First-principles data

At the MACE-MPA-0 (machine-learned potential) level, NiGe (space group I4/mmm) shows a volume of 14 Å³ per atom. Measurements on NiGe (Pnma) find a volume of 13.40 Å³/atom (diffraction).

At the HSE06 hybrid DFT level, HfWNbC3 (space group P3m1) (remark: doubtful: it includes the strain energy of another functional's geometry) shows a formation energy of -0.5 eV per atom.

According to EAM (force field), Ni$_3$AgCu$_2$Al$_2$ (space group Pmmm) (remark: without LO-TO splitting) has a highest zone-center phonon of 291 cm⁻¹.

At the HSE06 hybrid DFT level, Cs$_2$K$_2$ZnBi$_2$ (space group R$\bar{3}$m) shows a calculated band gap of 0.9 eV.

At the r2SCAN meta-GGA level, CoAg2Cu (space group P4/mmm) (on the lattice of CoPt2Cu) shows a mean distance to the nearest neighbour of 2.635 Å and a mean distance from the Ag site to its 12 nearest neighbours of 2.669 Å.

According to DFT-LDA, C$_{14}$H$_8$Fe$_2$N$_6$O$_4$S$_4$ (space group P$\bar{1}$) (under 4 GPa pressure) has a magnetic moment of 0.1 μB per atom.

According to PET-OMat-S (machine-learned potential), MgZn$_2$Hg$_2$Te$_5$ (space group Imm2) has a bulk modulus of 37 GPa.

According to DFT (PBEsol), MnPb$_4$ (space group Fmmm) (lattice fixed to that of MnSn$_4$) has a density of states within about 0.4 eV of the Fermi level of 0.601 states/eV per atom and a largest spin moment on one atom of 2.729 μB.

At the r2SCAN meta-GGA level, CaIn2Sb (space group P4/mmm) (at 3 GPa) shows a volume of 25 Å³ per atom.

At the optPBE-vdW level, Hf$_2$VSe$_4$Te$_2$ (space group P3m1) shows a magnetic moment of 0.1 μB per atom.

According to DFT (PBEsol), SrPb$_2$Te$_3$ (space group P$\bar{3}$m1) has a transverse speed of sound in a polycrystal of 1.818 km/s and an elastic Debye temperature of 184.8 K.

According to DD-r²SCANH, CsIrS2 (space group R3m, rhombohedral) has a calculated smallest direct gap of 2.501 eV.

At the BLYP level, Ca$_2$HgO$_3$ (space group Immm) shows a calculated band gap of 0.6 eV.

According to r²SCAN+D3(BJ), C$_4$H$_5$N$_3$O$_2$ (space group P1) (+2% [010] uniaxial strain, lateral dimensions fixed) has a hole mass (harmonic mean over directions) of 1.607 m_e, an energy relative to the unstrained cell of 0.382 meV/atom and a uniaxial stress, positive in tension of 0.634 GPa.

According to DFT-LDA, TlInMnSnI$_6$ (space group R3) has a magnetic moment of 0.5 μB per atom.

According to PBEsol+D3(BJ), MgHgS$_2$ (space group P3m1) has a hole mass (harmonic mean over directions) of 0.333 m_e.

According to DFT (PBEsol), Be6CdHgSe8 (space group F-43m) has a hole mass (harmonic mean over directions) of 0.365 m_e, a shear modulus (Hill average) of 33.97 GPa, a Young's modulus (Hill average) of 87.91 GPa, an elastic constant C11 of 104.6 GPa and an elastic constant C12 of 54.29 GPa.

According to DFT-LDA, Ag3Rh3Ir6Al4 (space group Cm) (on the lattice of Ag3Rh3Co6Al4) has a calculated band gap of 0.0 eV.

At the SCAN+rVV10 level, WFeNi$_6$ (space group P4/mmm) (under 10 GPa pressure) shows a density of states within about 0.2 eV of the Fermi level of 0.897 states/eV per atom, a spin polarisation near the Fermi level of -16.80 % and a largest spin moment on one atom of 3.224 μB.

According to PET-OMat-S+D3(BJ) (machine-learned potential), Zr$_2$Sn$_3$S$_6$Se$_4$ (space group P3m1) has a lowest optical phonon at the zone centre (negative if imaginary) of 16.34 cm⁻¹.

At the r2SCAN meta-GGA level, Mg3Be3Se5Te (space group P3m1) shows a formation energy of -1.0 eV per atom.

According to PET-OMat-S (machine-learned potential), Cr$_5$Ge$_3$C (space group P6$_3$/mcm) (uniaxially strained by -1.2% along [0001]) has an energy relative to the unstrained cell of 1.313 meV/atom and a uniaxial stress, positive in tension of -2.991 GPa.

According to DFT (PBEsol), orthorhombic Cu$_3$AsS$_4$ has a lattice constant a of 7.334 Å, a lattice constant b of 6.362 Å, a lattice constant c of 6.087 Å, a density of 4.604 g/cm³ and a mean distance to the nearest neighbour of 2.248 Å. In experiments on Cu3AsS4 (Pmn21), a = 7.413, b = 6.44, c = 6.158 Å (diffraction, on the paper's own axes) and the density is 4.45 g/cm³ (enargite, natural mineral).

At the HISS level, C8H18As2O4 (space group C2/m) shows a calculated band gap of 6.1 eV.

According to HSE12, Cs2NiRhS4 (space group P2/c) (-3% uniaxial strain along [010], other dimensions held) has a magnetic moment of 0.1 μB per atom.

According to DFT (PBEsol), Sr$_2$NiH$_4$ (space group I4/mmm) has an elastic constant C33 of 78.74 GPa, an elastic constant C44 of 16.37 GPa, a Poisson's ratio (Hill average) of 0.252, a longitudinal speed of sound in a polycrystal of 4.129 km/s, a transverse speed of sound in a polycrystal of 2.377 km/s and an elastic Debye temperature of 328.0 K.

According to r2SCAN meta-GGA, ScHfGa (space group P4/nmm) has a volume of 21 Å³ per atom.

At the DFT-LDA level, beta-diboron trioxide (space group Cmc2$_1$) (remark: doubtful: it includes the strain energy of another functional's geometry) shows an energy relative to the P3121 structure of -103.2 meV/atom.

At the HSE06 hybrid DFT level, VMnCo6 (space group P-6m2) shows a calculated band gap of 0.0 eV.

According to optB88-vdW, BaBiTe$_2$F (space group C2/m) has a calculated smallest direct gap of 0.710 eV.

At the DFT (PBEsol) level, SnPb$_4$S$_2$Te$_3$ (space group I4mm) (biaxially strained by +1.6% in the (001) plane, cell otherwise fixed) shows an energy relative to the unstrained cell of 5.885 meV/atom and a mean in-plane stress, positive in tension of 1.917 GPa.

At the DFT (PBEsol) level, Nd$_2$CoO$_4$ (space group I4/mmm) shows a density of 7.794 g/cm³, a mean distance to the nearest neighbour of 2.119 Å, a lattice constant a of 3.820 Å and a mean distance from the Co site to its 4 nearest neighbours of 1.910 Å.